DFT results

crystal  space group  method  volume [Å3/atom]  measured
WC-type CrC  No. 187  LDA  8  -
AgSn  No. 123  PBE+D3(BJ)  21  -
Rb2PbSeSO6  R-3m  PBEsol  18  -
VN  No. 194  r²SCAN  8  VN (Fm-3m): volume 8.79 Å³/atom (diffraction)
Ge2SbNbO6  No. 38  MACE-MPA-0 (machine-learned potential)  16  -
BaSrHf2O6  No. 123  SCAN  14  -
Si3Ge3P8  No. 6  PBE  22  -
cubic PbTiO3  No. 221  PBEsol  12  PbTiO3 (P4mm): volume 12.67 Å³/atom (158 K, diffraction)